## akimotoite (MgSiO3) [R-3], +4.5% shear strain between [11-20] and [0001]
MACE-MPA-0 (machine-learned potential) results
remark: without LO-TO splitting
highest zone-center phonon frequency: 774 cm-1
experimental value: unstrained MgSiO3 (R-3): highest zone-centre phonon = 802 cm⁻¹ (powder, 293 K, Raman spectroscopy)

## Ba2Mg2Sb2O [P6_3/mmc, No. 194]
PBEsol results
calculated smallest direct gap: 1.299 eV

## CdZn3Se3Te [Pmm2]
HISS+SOC results
calculated smallest direct gap: 1.936 eV
hole mass (harmonic mean over directions): 0.279 m_e
shear modulus (Hill average): 26.01 GPa
Young's modulus (Hill average): 68.13 GPa
Poisson's ratio (Hill average): 0.310
longitudinal speed of sound in a polycrystal: 4.149 km/s

## Cs2SrZn2Se3S [Cm, No. 8]
PBEsol results
remark: without LO-TO splitting
highest zone-center phonon frequency: 249 cm-1